Crystal  Space group  System  lab value  Theory  Remark  Result
ordered Sc2AgIn0.5Al0.5  R-3m  -  -  PET-OMat-S (machine-learned potential)  -  V/N 20.9 A^3/atom
W2Pt4Ni3  C2/m  -  -  PET-OMat-S (machine-learned potential)  -  lowest q = 0 optical phonon frequency ν_opt (minus sign if imaginary) 74.86 1/cm
Cs2KAu3C6  C2/m  -  -  HSE06  -  V/N 28.6 A^3/atom
δ-Pd2Al3  P-3m1  -  -  AM05  -  density of states within about 0.4 eV of the Fermi energy 0.237 states/eV per atom
CaNiSb2  P4/nmm  neutral Sb vacancy (4-fold site), 32-atom cell  -  HSE03  -  density of states within about 0.4 eV of the Fermi energy 0.431 states/eV per atom
indium phosphate (100)  I-4  5.2 Å thick  -  HSE06  -  E_vac − E_CBM 4.55 eV
CoRuCu16  C2/m  -  -  HSE06  -  density of states within about 0.4 eV of the Fermi energy 0.273 states/eV per atom; spin polarization near the Fermi level -14.09 %; maximum local spin moment 1.982 μB
PbMn2O6  P-31m  (11-20) surface, 9.8 Å film  -  LDA  not the ground state  magnetization M 0.40 Bohr magnetons per atom
ordered In0.5Ga0.125Al0.375N  Pm  Sc(In) center (site 2 of 4), 1 in every 8 substituted  -  r2SCAN+rVV10  -  ΔE_sub -3.53 eV
strontium gallate  Ama2  neutral O(i) center, 42-atom simulation cell  -  PBEsol  -  total magnetization of the cell 2 μB; maximum local spin moment 1.196 μB
Pd3NiSb8  R-3  -  -  OFR2  -  density of states within about 0.4 eV of the Fermi energy 0.380 states/eV per atom
AuSbTe (110)  C2/c  8.4 Å thick  -  r2SCAN  -  E_vac − E_CBM 4.27 eV
Sr2MgGa3Sn4  P-4m2  neutral V(Sn) center (site 3 of 3), 30-atom supercell, referenced to the pure elements  -  MS-B86bl  doubtful: it includes the strain energy of another functional's geometry  E_form 0.59 eV
Au3InSb2  Cmcm  -  -  GAM  -  density of states within about 0.4 eV of the Fermi energy 0.377 states/eV per atom
NbNi2 (001)  I4/mmm  3.9 Å thick  -  r2SCAN  -  average distance from each atom to its closest neighbor 2.597 Å; distance between the top and bottom atomic planes of the slab 2.651 Å; shortest nearest-neighbor distance 2.597 Å
Ca3Au9Sn2 (010)  C2/m  10.4 Å thick  -  PET-MAD-S 1.6 (machine-learned potential)  -  surface energy γ 0.95 J m-2
Mg2PN3  Cmc21  As(P) center, As doping level: 12.5%  undoped Mg2PN3 (Cmc21): band gap = 5.0 eV (powder, diffuse reflectance)  optB86b-vdW  -  calculated maximum gap around the Fermi energy 3.616 eV; calculated HOMO-LUMO energy gap ΔE_HL 3.616 eV
CoPt3  -  (111) film, about 11 Å thick, with Fe for the outermost Co  -  HSE03  -  magnetization M 0.94 Bohr magnetons per atom
Co3Si (001)  Cmcm  3.6 Å thick  -  PBEsol  -  workfunction 4.94 eV
PbMn2I6  C2/m  2D form, 1 ML  -  r2SCAN+rVV10  -  cleavage energy 0.19 J m-2
Mg2RuGa  P63/mmc  -  -  PBEsol  -  lowest q = 0 optical phonon frequency ν_opt (minus sign if imaginary) 83.92 1/cm
Cs2CaI4  I4/mmm  -  -  TASK  -  calculated bandgap energy 5.28 eV
Y3PTe2 (10-10)  P-3m1  14.3 Å thick  -  LDA  -  workfunction 3.64 eV
HfSnPtSe6  R3  -  -  rVV10  -  V/N 25.5 A^3/atom
bismuth selenobromide  P3m1  2D form, 2 ML  -  r2SCAN+D3(BJ)  doubtful  ionization energy 5.99 eV
Rh4CoNi5  C2/m  -  -  r2SCAN+rVV10  doubtful: it includes the strain energy of another functional's geometry  E_f 0.02 eV atom⁻¹
W4Mo  I4/m  (100) surface, 7.0 Å film  -  HSE06  -  workfunction 4.27 eV
TiWN  I41md  S(N) center, 1 in every 10 substituted  -  r2SCAN  -  cell parameter a 4.294 Å; cell parameter along the c axis 7.972 Å; avg. dopant–NN distance (6 neighbors) 2.298 Å; volumetric strain based on volume per atom 2.945 %
ordered Hf0.5Ti0.5MoWO9  I4mm  -  -  PET-OMat-S (machine-learned potential)  -  largest normal-mode wavenumber at the simulation cell's Brillouin-zone center 973.8 1/cm
MgTaIrZn  F-43m  -  -  PBEsol  -  lowest q = 0 optical phonon frequency ν_opt (minus sign if imaginary) 112.9 1/cm
Ti8C3N2  C2/m  -  -  HISS  -  density of states within about 0.4 eV of the Fermi energy 0.345 states/eV per atom
ZnCd3Hg2S6  P1  -  -  PET-OMat-S (machine-learned potential)  -  V/N 25.3 A^3/atom